Computed values

Compound & Symmetry & System & Functional & Remark & Calculated band gap [eV] & measured \\
\hline
BiTaSe4 & Cm & - & SCAN & - & 0.00 & - \\
HfZrO4 & P-4m2 & - & HSE06 & - & 5.95 & - \\
C5 Ta3 W2 & Immm & -1% equibiaxial strain in (001) & r2SCAN & - & 0.00 & - \\
ordered ZnS$_{0.6}$Se$_{0.2}$Te$_{0.2}$ & R3m & - & PBEsol+D3(BJ) & doubtful: the gap is so narrow that the bands may be crossed or inverted & 0.13 & - \\
As2 O2 Sr2 Zn3 & I4/mmm & - & HSE06 & - & 1.51 & - \\
epsilon-FeSi & P213 & - & GW (G₀W₀@PBE) & doubtful: the step to a band edge, which was taken from another method's bands, may not hold here & 0.20 & band gap = 0.06 eV (electrical transport) \\
ordered In$_{0.75}$Ga$_{0.25}$Se$_{0.75}$S$_{0.25}$ & P3m1 & +0.8% equibiaxial strain in (0001) & PBE+D3(BJ) & - & 0.26 & - \\
GeSb2Se2Te2 & - & sheet, +1.5% uniaxial strain along a shortest lattice vector, other dimensions held & rVV10 & - & 0.26 & - \\
In3P2As & P3m1 & - & HSE06@PBE & - & 0.90 & - \\
ordered Ta$_{0.5}$Nb$_{0.5}$Co$_{3}$ & P4/mmm & ε = +2% along [100], all other strain components zero & LDA & - & 0.00 & - \\
ordered Si$_{0.5}$Ge$_{0.125}$Sn$_{0.375}$ & Cmm2 & +0.8% equibiaxial strain in (001) & PBEsol & - & 0.00 & - \\
SnGaSbSe4 & - & sheet & PBE & - & 0.36 & - \\
Al3 In2 N8 Y3 & Cm & - & HSE06@PBE & - & 2.38 & - \\
Ir1 Mo1 O4 & Cmmm & pressurized to 10 GPa & LDA & not the ground state & 0.00 & - \\
Al1 B2 N3 & Cm & +2.4% equibiaxial strain in (001) & GW (G₀W₀@PBE) & - & 4.31 & - \\
Al2 Br1 Sb1 & Cm & - & PBE+D3(BJ) & - & 0.39 & - \\